{"formula": "YGaAl₂N₄", "sg": "Cm", "xc": "r2SCAN meta-GGA", "polycrystalline shear wave velocity [km s⁻¹]": 3.701, "Debye temperature ΘD from the average sound velocity [K]": 532.9}
{"formula": "LiHgI₃", "sg": "C2/m", "xc": "PET-OMat-S (machine-learned potential)", "Voigt–Reuss–Hill shear modulus [GPa]": 4.99, "modulus of elasticity (Hill average) [GPa]": 13.07, "ω_max(Γ) of the simulation cell [1/cm]": 186.0, "Poisson's ratio (Voigt–Reuss–Hill average)": 0.310, "longitudinal sound velocity vl (polycrystalline) [km s⁻¹]": 1.870, "polycrystalline shear wave velocity [km s⁻¹]": 0.981}
{"formula": "h-BN", "sg": "P63/mmc", "case": "+1.5% uniaxial strain along [1-100], other dimensions held", "xc": "GW (G0W0@r2SCAN)", "calculated energy band gap [eV]": 6.0, "expt.": "unstrained BN (hexagonal, P63/mmc): band gap = 6.0 eV"}
{"formula": "HfZrMo₃Cr", "sg": "R3m", "xc": "MACE-MPA-0 (machine-learned potential)", "ω_max(Γ) of the simulation cell [1/cm]": 231.5, "enthalpy of mixing ΔH_mix from the R3̄m end members Hf₂Mo₃Cr and Zr₂Mo₃Cr [meV/atom]": -0.463}
{"formula": "Ga₂Se₂Te", "sg": "R3̄m", "xc": "MGGAC", "mean density of states in a window of roughly ±0.2 eV centred on EF [states/eV per atom]": 0.218}
{"formula": "SnSiGe₂", "sg": "P3m1", "case": "+4.5% uniaxial strain along [1-100], other dimensions held", "xc": "r2SCAN meta-GGA", "remark": "without LO-TO splitting", "maximum zone-center phonon frequency (no LO-TO splitting) [1/cm]": 375}
{"formula": "MgPd₅", "sg": "Cmmm", "case": "at 4.5 GPa", "xc": "PBEsol+DMFT", "largest lasting magnetic moment of any d shell in the paramagnetic regime [μB]": 0.062, "largest equal-time local magnetic moment of any d shell [μB]": 0.632, "mass enhancement m*/m": 1.101}
{"formula": "Fe₈Co₂GaSn", "sg": "I4/mmm", "xc": "PET-OMat-S (machine-learned potential)", "formation energy from the elements [eV atom⁻¹]": 0.0}
{"formula": "Cr₆O", "sg": "P3̄1m", "xc": "DFT (PBEsol)", "mean atomic volume [Å³ per atom]": 11}
{"formula": "HfZr2N2", "sg": "Immm", "xc": "r2SCAN+rVV10", "mean density of states in a window of roughly ±0.2 eV centred on EF [states/eV per atom]": 0.466}
{"formula": "Cs₄PI", "sg": "C2/m", "xc": "GW (G0W0@HSE06)", "calculated energy band gap [eV]": 0.7}
{"formula": "BaAgSi", "sg": "P6₃/mmc", "xc": "AM05", "calculated energy band gap [eV]": 0.0}
{"formula": "Pt₆Al₂B", "sg": "Fm3̄m", "xc": "LAK", "calculated energy band gap [eV]": 0.0}
{"formula": "magnesium selenide", "sg": "P4₂/mnm", "case": "+1.6% biaxial strain in the (100) plane, other dimensions held", "xc": "GAM", "lowest Γ-point phonon frequency excluding acoustic modes (imaginary reported as negative) [1/cm]": 58.94, "direction-averaged optical dielectric constant": 4.365, "long-wavelength index of refraction (isotropic average)": 2.089, "expt.": "unstrained MgSe (rock salt, Fm-3m): refractive index = 2.44 (at 589 nm); unstrained MgSe (rock-salt, Fm-3m): electronic permittivity = 5.95"}
{"formula": "Cs2SiS3", "sg": "C2/m", "case": "-2.25% uniaxial strain along [010], other dimensions held", "xc": "SCAN0", "calculated smallest direct gap [eV]": 5.015}
{"formula": "Gd3AlC", "sg": "Pm-3m", "xc": "SevenNet-0 (machine-learned potential)", "remark": "without LO-TO splitting", "maximum zone-center phonon frequency (no LO-TO splitting) [1/cm]": 376}
{"formula": "CaSn₂Se₂S", "sg": "Amm2", "xc": "HSE06 hybrid DFT", "remark": "doubtful: the cell and its end members may not have kept one structure", "enthalpy of mixing ΔH_mix from the I4/mmm end members CaSn₂S₃ and CaSn₂Se₃ [meV/atom]": 5.435}
{"formula": "ScAuO₂", "sg": "R3̄m", "xc": "AM05", "CBM effective mass [mₑ]": 0.61}
{"formula": "Zr2Se", "sg": "Cmcm", "xc": "GFN1-xTB (tight binding)", "remark": "doubtful: it relaxed to a cell whose proportions differ from the given one's by over 8%", "mean atomic volume [Å³ per atom]": 27, "expt.": "Zr2Se (Pnnm): volume = 19.91 Å³/atom (diffraction)"}
{"formula": "CdZn₂HgSeTe₃", "sg": "Cm", "case": "-1% biaxial strain in the (001) plane", "xc": "r2SCAN+D3(BJ)", "calculated smallest direct gap [eV]": 0.767}
{"formula": "Nb₃N₂", "sg": "R3̄c", "xc": "vdW-DF3-opt2", "mean density of states in a window of roughly ±0.2 eV centred on EF [states/eV per atom]": 0.522}
{"formula": "CdMoN₂", "sg": "P6₃mc", "xc": "PBEsol+SOC", "mean density of states in a window of roughly ±0.2 eV centred on EF [states/eV per atom]": 0.150}
{"formula": "BaCuSi2", "sg": "R-3m", "xc": "DFT (PBEsol)", "calculated energy band gap [eV]": 0.0}
{"formula": "MgLa₃O", "sg": "Pm3̄m", "xc": "DFT (PBEsol)", "room-temperature resistivity [μΩ cm]": 21}